intermetallic NiCu2Al2(010) (Cm), thickness t = 7.1 Å by DFT-PBEsol → surface energy 1.94 J/m^2
γ-InSe (R3m), freestanding sheet, 1 layer thick by PBEsol+D3(BJ) → calculated energy gap 1.55 eV; vs observed: InSe (R3m): band gap = 1.39 eV (nanostructure, 7 layers, 300 K, Photoluminescence)
V3PtN (C2/m), (100) surface, 13.2 Å film by DFT (r2SCAN) → surface energy 2.66 J/m^2
silver tin indium selenide (AgSnInSe3) (Cmcm) by r²SCAN+rVV10 (remark: doubtful) → electron band mass 0.23 m0
intermetallic ScNiAl2(001) (Cmcm), thickness t = 10.0 Å by r²SCAN+rVV10 → work function Φ 4.07 eV
Sc6ZnSb2 (P-62m), neutral Zn-on-Sb antisite, 27-atom cell, from the pure elements by PET-OMAD-S (machine-learned potential) → E_form 2.10 eV
intermetallic Mg3TiRh4(11-20) (R-3m), thickness t = 10.9 Å by DFT (r2SCAN) → calculated energy gap 0.00 eV
scandium zirconium oxide (Sc3ZrO) (Pm-3m), neutral vacant Zr site (VZr), 40-atom host supercell, chemical potentials taken from the elemental phases by hybrid DFT (HSE06) (remark: doubtful: it includes the strain energy of another functional's geometry) → E_form 0.39 eV
Al4As3Sb (P3m1) by r²SCAN+D3(BJ)-ATM → calculated largest gap near E_F 0.857 eV, calculated HOMO-LUMO gap 0.857 eV
ordered Cs0.5Rb0.5Li2As (Pmm2), Zn at the Li position (ZnLi) (site 1 of 2), 1 in every 16 substituted by DFT (r2SCAN) → lattice parameter a 4.441 Å, cell length b 7.077 Å, unit cell dimension c 6.762 Å, average nearest-neighbor distance at the 6-coordinate dopant site 2.588 Å, change in average atomic volume 2.153 %
Ge1 Mg2 O8 Sn2(100) (C2/m), thickness t = 5.0 Å by DFT (LDA) (remark: doubtful: it includes the strain energy of another functional's geometry) → surface energy 0.84 J/m^2
manganese germanide (MnGe2) (I4/mcm), (100) surface plane, thickness t = 11.7 Å by PBEsol+DMFT → largest long-lived d-shell local moment in the paramagnetic state 3.298 μB, largest instantaneous d-shell magnetic moment 3.496 μB